Computed values

rock-salt RbBr in Fm-3m by BEEF-vdW, with its ensemble's spread -> formation energy -1.85 eV/atom; vs measured: formation enthalpy -389.2 kJ/mol (298 K, thermochemical table)
VAu2 in Cmcm by PBEsol (remark: in its own antiferromagnetic order) -> net magnetic moment 0.00 μB/atom
rock-salt europium(II) selenide by vdW-DF-cx -> spin moment of Eu 6.74 μB; vs measured: ordered moment 6.96 μB (NaCl type, for Eu, extrapolated to 0 K)
Zn3P2S8 in P-4n2 by HSE06 -> formation energy -0.56 eV/atom
c-indium(III) oxide by revPBE+D3 -> bulk modulus 147 GPa; vs measured: bulk modulus 184 GPa (powder, synchrotron XRD in diamond anvil cell at room temperature)
orthorhombic CuFe2S3 by BEEF-vdW -> spin moment of Fe 2.98 μB; vs measured: ordered moment 3.2 μB (for Fe, roughly)
In6S7 in P21/m by LDA -> lattice constant a 8.954 Å, lattice constant b 3.838 Å, lattice constant c 16.830 Å, cell angle β 101.46 degrees; vs measured: a = 9.088 Å (on the paper's own axes)
zinc-blende gallium antimonide in F-43m by r²SCAN0 -> computed band gap 1.68 eV; vs measured: band gap 0.67 eV (zincblende, 300 K)